We ran PBE+D3 on BaGa4Se7 in Pc and found that its lattice constant a is 7.646 Å, its b lattice parameter is 6.519 Å, its cell length c is 14.681 Å and its lattice angle β is 121.13 deg. In experiments on it, a = 7.625, b = 6.511, c = 14.702 Å (X-ray diffraction, on the paper's own axes).
When Na2MoO4 in Fd-3m is calculated with r2SCAN+D4, the volume is 13.2 Å^3/atom. Experiment gives it a volume of 13.50 Å³/atom (298 K, diffraction).
We ran revPBE+D3 on C15 ZrZn2 in Fd-3m and found that its volume is 15.8 Å^3/atom. Experiment gives it a volume of 16.86 Å³/atom (diffraction).
We ran LAK on rutile-type chromium dioxide and found that its magnetization M is 0.67 μB/atom. In experiments on CrO2 (P42/mnm), the saturation moment per atom is 0.667 μB (0 K).
We ran RPBE on rhombohedral Na₃Li(SO₄)₂·6H₂O in R3c and found that its rigidity modulus μ of the isotropic aggregate is 11.5 GPa, its isotropic Young's modulus is 29.4 GPa, its isotropic transverse contraction ratio is 0.282, its elastic modulus C11 is 38.5 GPa, its elastic modulus C12 is 16.7 GPa and its elastic modulus C13 is 12.3 GPa.
We ran BLYP on rhombohedral C₂MgNa₂O₆ in R-3 and found that its calculated band-gap energy is 4.48 eV.
We ran r²SCAN on rhombohedral scandium chloride (ScCl₃) in R-3 and found that its lattice constant a is 6.426 Å and its cell length c is 18.508 Å. When ScCl3 (R-3) is measured, a = 6.384, c = 17.78 Å (BiI3 type).
We ran r²SCAN on Heusler Pd2HfAl in Fm-3m and found that its atomization energy per atom is 5.40 eV/atom.
When perovskite potassium magnesium fluoride in Pm-3m is calculated with revPBE, the incompressibility is 58 GPa. As measured, it has a bulk modulus of 75.1 GPa (adiabatic).
When potassium chloride (KCl) is calculated with r2SCANh, the elastic modulus C33 is 45.9 GPa, the elastic modulus C44 is 6.6 GPa and the elastic modulus C66 is 6.6 GPa. In experiments on it, the C44 is 6.33 GPa (NaCl structure, single crystal, 298 K, adiabatic, ultrasonic).
We ran r2SCAN+D3 on B2 RhY and found that its volume is 19.6 Å^3/atom. Measurements on it find a volume of 19.77 Å³/atom (diffraction).
We ran MS2 on K2Hg3Sn2S8 in Aea2 and found that its lattice constant a is 19.750 Å, its b lattice parameter is 10.038 Å and its cell length c is 8.580 Å. Experiment gives it a = 19.563, b = 9.853, c = 8.467 Å (single crystal, single-crystal X-ray diffraction, on the paper's own axes).
We ran r²SCAN on ferruccite (sodium tetrafluoroborate) and found that its lattice constant a is 6.772 Å, its b lattice parameter is 6.082 Å and its cell length c is 6.770 Å. In the lab, it shows a = 6.842, b = 6.272, c = 6.795 Å (293 K, synchrotron powder XRD, on the paper's own axes).
When cadmium telluride (CdTe) is calculated with BEEF-vdW, the formation enthalpy is -0.46 eV/atom. In experiments on it, the formation enthalpy is -102 kJ/mol (293 K).
When CrB-type NiPr is calculated with GGA-PBE, the lattice constant a is 3.892 Å, the b lattice parameter is 10.749 Å and the cell length c is 4.330 Å. Experimentally, it has a = 3.831, b = 10.543, c = 4.369 Å (diffraction, on the paper's own axes).
When hexagonal Mg₃Cd intermetallic in P6₃/mmc is calculated with revPBE+D3, the lattice constant a is 6.164 Å and the cell length c is 4.904 Å. As measured, Mg3Cd (P63/mmc) has a = 6.31, c = 5.08 Å (D0_19).
When cubic O₈Te₃Zr in Ia-3 is calculated with r2SCAN+D3, the lattice constant a is 11.269 Å. Experimentally, it has a = 11.308 Å (293 K, diffraction).
We ran LAK on boron sulfide-I and found that its lattice constant a is 4.115 Å, its b lattice parameter is 10.799 Å, its cell length c is 18.862 Å and its lattice angle β is 96.96 deg.
When YB6 in Pm-3m is calculated with vdW-DF3-opt2, the elastic modulus C33 is 468 GPa, the elastic modulus C44 is 32.9 GPa and the elastic modulus C66 is 32.9 GPa.
We ran rVV10 on cubic barium (Ba) in Im-3m and found that its volume is 59.8 Å^3/atom. In experiments on Ba (Im-3m), the volume is 63.44 Å³/atom (300 K, diffraction).
When B6O in R-3m is calculated with optB88-vdW, the volume is 7.4 Å^3/atom. When B6O (R-3m) is measured, the volume is 7.34 Å³/atom (diffraction).
We ran PBE0 on Ba3Cr2O8 in R-3m and found that its calculated minimum direct band gap is 2.97 eV.
We ran r2SCAN+rVV10 on ReCl3 in R-3m and found that its volume is 25.5 Å^3/atom. Experimentally, it has a volume of 26.13 Å³/atom (diffraction).
When monoclinic rubidium tetrachloroaurate (RbAuCl₄) in C2/c is calculated with DFT-LDA, the lattice constant a is 11.845 Å, the b lattice parameter is 5.623 Å, the cell length c is 9.536 Å and the lattice angle β is 100.62 deg. In the lab, RbAuCl4 (C2/c) shows b = 5.902 Å (crystal structure determination, on the paper's own axes).